Computed values

Q: What does r2SCAN give for the (11-22) surface plane of Hf5Sn4 [#193]?
A: The work function φ is 4.19 eV.

Task: estimate the r2SCAN result for CaYCu4Be3Al3 [#5].
Answer: crystallographic density Dx 4.62 g/cm^3, energy relative to competing phases 61 meV atom⁻¹, E_coh 3.94 eV atom⁻¹ and density of states at the Fermi level 0.38 per eV per atom

Task: estimate the r2SCAN+rVV10 result for In4GeTe4 [#217].
Answer: bulk modulus B0 26 GPa

Task: estimate the r2SCAN result for the (0001) surface plane of Ir2Sn2Sb [#194].
Answer: surface energy γ 0.89 J m-2

Q: What does r2SCAN give for calcium tungsten oxide (CaWO4) [#88]?
A: The crystallographic density Dx is 6.13 g/cm^3, the energy relative to competing phases is -135 meV atom⁻¹ and the E_coh is 6.44 eV atom⁻¹.
As measured, CaWO4 (I41/a) has a density of 6060 kg/m³.

Q: What does PBEsol give for PtGa [P213]?
A: The formation energy is -0.66 eV atom⁻¹.
Measurements on PtGa (P213) find a formation enthalpy of -115 kJ/mol (give or take 0.024, by direct synthesis calorimetry).

Task: estimate the r2SCAN result for the (111) surface plane of La3Pd3O11 [#201].
Answer: work function φ 5.35 eV

Q: What does PBEsol give for the (111) surface of Ti3Ir2AlO [Fd-3m]?
A: The surface energy γ is 2.34 J m-2.

Q: What does r2SCAN give for Sc6Hf4C8Bi [#10]?
A: The mean atomic volume is 15.5 Å3/atom.

Q: What does r2SCAN give for thallium(I) tungstate (Tl2WO4) [#2]?
A: The crystallographic density Dx is 8.53 g/cm^3 and the E_coh is 5.11 eV atom⁻¹.
Experimentally, Tl2WO4 (hexagonal) has a density of 7.854 g/cm³.

Q: What does HSE06 give for BiMgSbO6 [#102]?
A: The formation energy is -1.48 eV atom⁻¹.

Task: estimate the HSE06 result for molybdenum(VI) oxide (MoO3) [#148].
Answer: computed E_gap 4.22 eV
Experiment gives MoO3 (Pnma) a band gap of 2.8 eV (powder, diffuse reflectance).